DFT results

| Compound | Symmetry | Case | Method | Remark | Result | measured |
|---|---|---|---|---|---|---|
| TaSiCSn | P3m1, No. 156 | under 15 GPa pressure | CHGNet 0.3.0 (machine-learned potential) | - | cell volume per atom 15.5 Å^3/atom | - |
| Sr3Fe2O6 | I4/mmm, No. 139 | - | DFT-LDA | doubtful | DOS within ~0.4 eV of EF 0.513 states/eV per atom | - |
| ordered Na0.8Li0.2F | I4/mmm, No. 139 | - | r²SCAN | - | computed direct band gap 7.350 eV | - |
| LiMg6GaO8 | P4/mmm, No. 123 | - | HSE | - | computed band gap Eg 4.36 eV | - |
| Sn3CGe2 | I-4m2, No. 119 | under biaxial strain of +1.5% in the (001) plane | GGA-PBE | - | cell volume per atom 25.3 Å^3/atom | - |
| Ge2InGaTe5 | R3m | - | rev-vdW-DF2 | - | computed band gap Eg 0.00 eV | - |
| α-cristobalite GeO2 | P41212 | - | DFT-LDA | - | cell volume per atom 13.6 Å^3/atom | GeO2 (P42/mnm): volume = 9.26 Å³/atom (diffraction) |
| Ti5CN4 | I4/m, No. 87 | - | GGA-PBE | - | cell volume per atom 9.7 Å^3/atom | - |